Crystal; System; Functional; Remark; Top optical phonon [cm⁻¹]; lab value
lonsdaleite Si; +2.4% uniaxial strain along [1-100], other dimensions held; PBEsol; without LO-TO splitting; 494; unstrained Si (4-layer polytype, P63/mmc): highest zone-centre phonon = 516 cm⁻¹ (powder, Raman at room temperature)